Simulation summary

According to LDA (VWN), Fe3Mn in P4/mmm, No. 123 has a net magnetic moment μ of 1.76 Bohr magnetons per atom.

Measurements on HfO2 (P21/c) find a volume of 11.53 Å³/atom (diffraction). At the LDA level, tetragonal HfO2 shows a volume of 10.5 Å³/atom.

According to PBEsol, SnSrPCl in R3m, No. 160 has a density ρ of 3.943 g/cm^3, an average nearest-neighbor distance of 2.790 Å, a lattice parameter a of 4.082 Å, a lattice parameter c of 23.88 Å and an avg. NN distance at the Sr site (6 neighbors) of 2.935 Å.

At the PET-OMAD-S (machine-learned potential) level, TiW6 in Fmmm shows an arithmetic mean of the Voigt and Reuss shear moduli of 96.30 GPa and a Young's modulus E in the Hill approximation of 256.8 GPa.